PET-OMAD-S (machine-learned potential) gives NbMo (space group Pm3̄m) (remark: without LO-TO splitting) a top optical phonon of 246 cm⁻¹. MACE-MPA-0 (machine-learned potential) predicts that HfZrCN (space group P3m1) (remark: without LO-TO splitting) has a top optical phonon of 628 cm⁻¹. PBEsol gives ZrTaCN (space group P4/mmm) (remark: without LO-TO splitting) a top optical phonon of 622 cm⁻¹. PBEsol gives hcp Re (at 4 GPa) (remark: without LO-TO splitting) a top optical phonon of 117 cm⁻¹. PBEsol gives chalcopyrite CuInTe₂ (remark: without LO-TO splitting) a top optical phonon of 180 cm⁻¹. PBE predicts that L12 TiRh₃ (remark: without LO-TO splitting) has a top optical phonon of 212 cm⁻¹. PBEsol predicts that B11 TiAu (remark: without LO-TO splitting) has a top optical phonon of 289 cm⁻¹. In experiments on SnO2 (rutile, P42/mnm) at ambient pressure, the highest zone-centre phonon is 777 cm⁻¹ (single crystal, B2g mode). PET-OMAD-S (machine-learned potential) predicts that rutile SnO2 (space group P42/mnm) (at 6 GPa) (remark: without LO-TO splitting) has a top optical phonon of 763 cm⁻¹. PBEsol predicts that Ca2PI (space group R-3m) (remark: without LO-TO splitting) has a top optical phonon of 255 cm⁻¹. PBEsol predicts that silver subfluoride (Ag2F) (space group P-3m1) (+2% uniaxial strain along [1-100]) (remark: without LO-TO splitting) has a top optical phonon of 254 cm⁻¹. Experimentally, Si0.5Ge0.5 (diamond-type random alloy, Fd-3m) has a highest zone-centre phonon of 490 cm⁻¹ (film, 300 K, Raman scattering). LDA gives zinc-blende SiGe (space group F4̄3m) (-1.6% biaxial strain in the (001) plane) (remark: without LO-TO splitting) a top optical phonon of 427 cm⁻¹. r²SCAN gives rock-salt LaP (space group Fm3̄m) (at 8 GPa) (remark: without LO-TO splitting) a top optical phonon of 184 cm⁻¹. PBEsol predicts that ScInAlN3 (space group P3m1) (remark: without LO-TO splitting) has a top optical phonon of 662 cm⁻¹. In the lab, ScN (Fm-3m) shows a highest zone-centre phonon of 340.7 cm⁻¹ (film, spectroscopic ellipsometry). r²SCAN predicts that cubic ScN (remark: without LO-TO splitting) has a top optical phonon of 301 cm⁻¹. PET-OMat-S (machine-learned potential) predicts that HfMoC (space group P3m1) (remark: without LO-TO splitting) has a top optical phonon of 615 cm⁻¹. PBEsol gives hexagonal close-packed Lu (at 4 GPa) (remark: without LO-TO splitting) a top optical phonon of 139 cm⁻¹. SevenNet-l3i5 (machine-learned potential) gives MgGeO₂ (space group R3̄m) (remark: without LO-TO splitting) a top optical phonon of 506 cm⁻¹. PBEsol predicts that wurtzite MgSe (+2% biaxial strain in the (0001) plane) (remark: without LO-TO splitting) has a top optical phonon of 275 cm⁻¹. As measured, SiC (3C (zinc blende), F-43m) at ambient pressure has a highest zone-centre phonon of 797.5 cm⁻¹ (292 K, FTIR reflectance). GFN1-xTB (tight binding) gives 3C-SiC (at 5 GPa) (remark: without LO-TO splitting) a top optical phonon of 713 cm⁻¹. PBEsol predicts that Pd2AuInSn (space group P3m1) (remark: without LO-TO splitting) has a top optical phonon of 214 cm⁻¹. PET-OMAD-S (machine-learned potential) gives Cd2ZnS3 (space group P3m1) (remark: without LO-TO splitting) a top optical phonon of 323 cm⁻¹. PET-OMAD-S (machine-learned potential) predicts that Hg₂SSe (space group P3m1) (remark: without LO-TO splitting) has a top optical phonon of 242 cm⁻¹. PBEsol predicts that C15 Au₂Pb (remark: without LO-TO splitting) has a top optical phonon of 185 cm⁻¹. PBEsol gives L21 ScPd₂Ga (remark: without LO-TO splitting) a top optical phonon of 238 cm⁻¹. r²SCAN gives YPS₄ (space group I4̄) (on the lattice of InPS4) (remark: without LO-TO splitting) a top optical phonon of 551 cm⁻¹. PBEsol gives NaCaAs (space group P4/nmm) (remark: without LO-TO splitting) a top optical phonon of 237 cm⁻¹. r²SCAN predicts that Y₂C (space group R3̄m) (+3% uniaxial strain along [0001]) (remark: without LO-TO splitting) has a top optical phonon of 398 cm⁻¹. PET-OMat-S (machine-learned potential) predicts that AgCuAl (space group P3m1) (remark: without LO-TO splitting) has a top optical phonon of 309 cm⁻¹. PET-OMAD-S (machine-learned potential) predicts that HfNbN₂ (space group P6̄m2) (remark: without LO-TO splitting) has a top optical phonon of 621 cm⁻¹. PBEsol gives Al₂PSb (space group P4̄m2) (at 4 GPa) (remark: without LO-TO splitting) a top optical phonon of 418 cm⁻¹. PET-OMat-S (machine-learned potential) predicts that Ti₂VC₂N (space group I4mm) (remark: without LO-TO splitting) has a top optical phonon of 656 cm⁻¹. PBEsol predicts that Ga₂AlAs₃ (space group I4̄m2) (remark: without LO-TO splitting) has a top optical phonon of 373 cm⁻¹.